compound	symmetry	method	atomic volume [Å³ per atom]	measured
cubic ordered Si₀.₆₂₅Ge₀.₃₇₅	P-43m, No. 215	SevenNet-0 (machine-learned potential)	21.5	-
triclinic As1 Se5 Ti1 Tl1	P-1, No. 2	AM05	29.3	-
tetragonal Co1 Ni1 Pt1	I4mm, No. 107	EAM (force field)	12.0	-
α-LiGaO₂	-	GGA-PBE	9.3	LiGaO2 (Pna21): volume = 10.75 Å³/atom (diffraction)
rhombohedral Ga1 In1 O3	R3c, No. 161	r²SCAN	11.1	Ga1 In1 O3 (P63/mmc): volume = 11.42 Å³/atom (diffraction)
monoclinic Hf1 N4 Si2	Pm, No. 6	MACE-MPA-0 (machine-learned potential)	12.3	-
rhombohedral Pd3 Pt1 Sr2	R-3m, No. 166	PET-OMat-S (machine-learned potential)	20.7	-
tetragonal Pt2 Si2 Th1	P4/nmm, No. 129	GGA-PBEsol	17.6	-